Relaxed structures from a DFT study of BAs (F-43m) with Se on 3.12% of the As sites (1.1×10²¹ cm⁻³); periodic array of neutral dopants, at the undoped r2SCAN lattice

They can include metastable forms, forms that only their symmetry keeps from distorting, and reference structures, such as a clean host or a free molecule. Many lattices were held, and may come from another functional.

A doped cell (31 As, 32 B and 1 Se atoms), relaxed in r2SCAN on the undoped crystal's lattice:
64
Lattice="9.5689 0 0 0 9.5689 0 0 0 9.5689" pbc="T T T"
B 9.567 0.002 0
B 2.391 2.398 0.003
B 7.175 2.394 0.001
B 0.003 4.787 0.003
B 4.783 4.787 0.003
B 2.391 7.178 0.003
B 7.171 7.178 0.003
B 4.783 9.567 0.003
As 1.201 1.189 1.193
As 5.973 1.207 1.193
As 3.587 3.591 1.198
As 8.362 3.597 1.193
As 1.196 5.982 1.198
As 5.978 5.982 1.198
As 3.587 8.374 1.198
As 8.38 8.369 1.193
B 2.394 0.002 2.396
B 0.029 2.424 2.365
B 4.78 2.394 2.396
B 2.391 4.786 2.392
B 7.176 4.79 2.396
B 4.783 7.178 2.391
B 9.567 7.175 2.396
B 7.145 9.541 2.366
As 3.587 1.198 3.591
Se 8.372 1.198 3.592
As 1.201 3.597 3.601
As 5.973 3.597 3.583
As 3.587 5.983 3.591
As 8.372 5.983 3.592
As 1.2 8.369 3.582
As 5.973 8.369 3.601
B 4.78 0.002 4.787
B 2.394 2.394 4.787
B 7.144 2.425 4.819
B 4.782 4.787 4.792
B 9.567 4.79 4.788
B 2.391 7.178 4.792
B 7.175 7.176 4.787
B 0.029 9.541 4.818
As 1.201 1.207 5.99
As 5.973 1.189 5.99
As 3.587 3.591 5.985
As 8.38 3.597 5.99
As 1.195 5.983 5.985
As 5.978 5.983 5.985
As 3.587 8.374 5.985
As 8.362 8.369 5.99
B 7.175 0.002 7.183
B 4.783 2.398 7.181
B 9.567 2.394 7.183
B 2.391 4.787 7.18
B 7.171 4.787 7.18
B 0.003 7.178 7.18
B 4.783 7.178 7.18
B 2.391 9.567 7.18
As 3.587 1.198 8.376
As 8.371 1.198 8.376
As 1.196 3.591 8.376
As 5.978 3.591 8.376
As 3.587 5.982 8.376
As 8.371 5.982 8.376
As 1.196 8.374 8.376
As 5.978 8.374 8.376
